Simulation summary

HSE06, on the structure from r2SCAN gives B2 Ca3 N4 in R-3m, #166 an ε∞ (HSE06) of 3.78.
HSE06, on the structure from r2SCAN+rVV10 predicts that sodalite-type Li4Al3Si3O12Cl has an ε∞ (HSE06) of 2.32.
HSE06, on the structure from PBE0 predicts that ilmenite-type LiTaO3 has an ε∞ (HSE06) of 3.67. When LiTaO3 (R3c) is measured, the electronic permittivity is 4.5 (single crystal, in the basal plane, 300 K, infrared reflectivity fit).
HSE06, on the structure from r2SCAN gives Pb(HCO2)2 in Imm2, #44 an ε∞ (HSE06) of 3.09.
HSE06, on the structure from r2SCAN gives Cl1 Cs1 O2 in Cmcm, #63 an ε∞ (HSE06) of 2.43.
HSE06, on the structure from r2SCAN predicts that O3 Sn1 Zr1 in R3m, #160 has an ε∞ (HSE06) of 5.03.
HSE06, on the structure from r2SCAN+rVV10 gives Ag1 Au3 S2 in R-3m, #166 an ε∞ (HSE06) of 7.15.
HSE06, on the structure from r2SCAN+rVV10 predicts that I1 P1 Sr2 in R-3m, #166 has an ε∞ (HSE06) of 5.04.
HSE06, on the structure from r2SCAN gives Ruddlesden-Popper Sr2TiO4 an ε∞ (HSE06) of 4.21. In experiments on Sr2TiO4 (I4/mmm), the electronic permittivity is 4.5 (powder, infrared reflectivity fit).
HSE06, on the structure from r2SCAN+rVV10 gives inverse perovskite LiBaF3 an ε∞ (HSE06) of 2.45.
HSE06, on the structure from r2SCAN predicts that thortveitite-type Zn2P2O7 has an ε∞ (HSE06) of 2.94.
HSE06, on the structure from r2SCAN+rVV10 predicts that Ag1 Au3 Se2 in R-3m, #166 has an ε∞ (HSE06) of 9.22.
HSE06, on the structure from r2SCAN predicts that Al1 F4 Hg1 in P-1, #2 has an ε∞ (HSE06) of 2.47.
HSE06, on the structure from r2SCAN predicts that α-CaAlF5 has an ε∞ (HSE06) of 1.91.
HSE06, on the structure from r2SCAN gives cubic perovskite CsCdF3 in Pm-3m, #221 an ε∞ (HSE06) of 2.42.
HSE06, on the structure from r2SCAN predicts that C1 S1 Y2 in R-3m, #166 has an ε∞ (HSE06) of 11.36.
HSE06, on the structure from r2SCAN predicts that K3Na(SO4)2 in P-3m1 has an ε∞ (HSE06) of 2.23.
HSE06, on the structure from r2SCAN predicts that F6 K1 Na1 Si1 in R3, #146 has an ε∞ (HSE06) of 1.77.
HSE06, on the structure from r2SCAN predicts that B1 Bi3 O9 Te1 in P6_3, #173 has an ε∞ (HSE06) of 4.52.
HSE06, on the structure from r2SCAN predicts that Hf2 S6 Zr1 in P-31m, #162 has an ε∞ (HSE06) of 6.58.
HSE06, on the structure from r2SCAN gives K1 N1 O1 in P-1, #2 an ε∞ (HSE06) of 2.45.
HSE06, on the structure from r2SCAN predicts that Cl1 Na1 O2 in C2/c, #15 has an ε∞ (HSE06) of 2.44.
HSE06, on the structure from r2SCAN predicts that PbC4O4 in P4/mmm has an ε∞ (HSE06) of 4.01.
HSE06, on the structure from r2SCAN+rVV10 gives Be1 O6 P2 in C222_1, #20 an ε∞ (HSE06) of 2.17.